compound	space group	case	experiment	method	result
Cd1 N2 Sn1	P3m1	at 3 GPa	-	PBE	lattice constant a 3.531 Å; lattice constant c 5.918 Å; density 6.734 g/cm³; mean distance to the nearest neighbour 2.096 Å; mean distance from the Sn site to its first shell of neighbours 2.004 Å
Ge1 O6 Sn1 Zn2	R3	-	-	LDA	lattice constant a 5.121 Å; lattice constant c 13.68 Å; density 6.705 g/cm³; mean distance to the nearest neighbour 1.935 Å; shortest distance from O to its first shell of neighbours 1.873 Å; longest distance from O to its first shell of neighbours 2.298 Å
Al1 Ga1 In2 Sb4	Fmm2	-	-	PBE	lattice constant a 9.103 Å; lattice constant b 18.20 Å; lattice constant c 12.83 Å; density 5.085 g/cm³; mean distance to the nearest neighbour 2.740 Å; shortest distance from Al to its first shell of neighbours 2.701 Å
PdSe2	Pa-3	at 3 GPa	PdSe2 (distorted pyrite-type orthorhombic, Pbca) at ambient pressure: density = 6.77 g/cm³	PBEsol	lattice constant a 6.091 Å; density 7.771 g/cm³; mean distance to the nearest neighbour 2.499 Å
6H-ZnSe	-	-	ZnSe (cubic, F-43m): density = 5.26 g/cm³	PBEsol	lattice constant a 3.979 Å; lattice constant c 19.53 Å; density 5.370 g/cm³; mean distance to the nearest neighbour 2.437 Å; shortest distance from Se to its first shell of neighbours 2.436 Å; longest distance from Se to its first shell of neighbours 2.443 Å
Cd1 Mg2 O8 Zn5	R3m	+0.75% biaxial strain in the (0001) plane	-	PBE	lattice constant a 3.322 Å; lattice constant c 64.96 Å; density 4.943 g/cm³; mean distance to the nearest neighbour 2.006 Å; shortest distance from Mg to its first shell of neighbours 1.989 Å; longest distance from Mg to its first shell of neighbours 2.023 Å
Br1 Ga2 P1	R3m	-	-	rev-vdW-DF2	lattice constant a 3.902 Å; lattice constant c 24.12 Å; density 3.921 g/cm³; mean distance to the nearest neighbour 2.518 Å
ordered CdS0.5Se0.5	P3m1	-	-	PBE	lattice constant a 4.291 Å; lattice constant c 7.006 Å; density 4.992 g/cm³; mean distance to the nearest neighbour 2.600 Å; shortest distance from Se to its first shell of neighbours 2.658 Å; longest distance from Se to its first shell of neighbours 2.689 Å
Ga1 P4 Y3	P3m1	at 8 GPa	-	PBE	lattice constant a 4.528 Å; lattice constant c 10.83 Å; density 3.977 g/cm³; mean distance to the nearest neighbour 2.614 Å; mean distance from the P site to its first shell of neighbours 2.633 Å
monoclinic Ga2Se3	-	-1% biaxial strain in the (100) plane	Ga2Se3 (Cc): a = 6.661, b = 11.652, c = 6.649 Å (X-ray powder diffraction, on the paper's own axes)	PBE	lattice constant a 6.826 Å; lattice constant b 11.86 Å; lattice constant c 6.706 Å; density 4.852 g/cm³; mean distance to the nearest neighbour 2.421 Å; shortest distance from Se to its first shell of neighbours 2.375 Å
C2 Ca1 O6 Sr1	Pmc21	+0.75% biaxial strain in the (001) plane	C2 Ca1 O6 Sr1 (Pmc21): a = 5.214, b = 6.43, c = 7.301 Å (diffraction, on the paper's own axes)	r2SCAN	lattice constant a 5.303 Å; lattice constant b 6.455 Å; lattice constant c 7.279 Å; density 3.302 g/cm³; mean distance to the nearest neighbour 1.523 Å; shortest distance from Sr to its first shell of neighbours 2.558 Å
Rh4V3Ge6	I4/mmm	-	-	PBE	lattice constant a 3.868 Å; lattice constant c 27.09 Å
Ga1 O6 Sc3	R3	-	-	LDA	lattice constant a 5.191 Å; lattice constant c 13.82 Å; density 4.643 g/cm³; mean distance to the nearest neighbour 1.989 Å; shortest distance from O to its first shell of neighbours 1.941 Å; longest distance from O to its first shell of neighbours 2.166 Å
Bi-II	-	-	Bi (A7, R-3m): density = 9.8 g/cm³ (293 K)	PBEsol	lattice constant a 6.959 Å; lattice constant b 6.280 Å; lattice constant c 3.305 Å; density 10.71 g/cm³; mean distance to the nearest neighbour 3.228 Å; β of the conventional cell 116.2 °
CuPt-ordered In0.5Ga0.5Sb	-	+1.2% biaxial strain in the (0001) plane	-	PBE	lattice constant a 4.601 Å; lattice constant c 22.16 Å; density 5.250 g/cm³; mean distance to the nearest neighbour 2.753 Å; shortest distance from Sb to its first shell of neighbours 2.696 Å; longest distance from Sb to its first shell of neighbours 2.870 Å
Cu2 In1 O4 Sc1	C2/m	+1% uniaxial strain along [001]	-	PBEsol	lattice constant a 11.56 Å; lattice constant b 3.249 Å; lattice constant c 5.727 Å; density 5.493 g/cm³; mean distance to the nearest neighbour 1.901 Å; longest distance from Cu to its first shell of neighbours 1.824 Å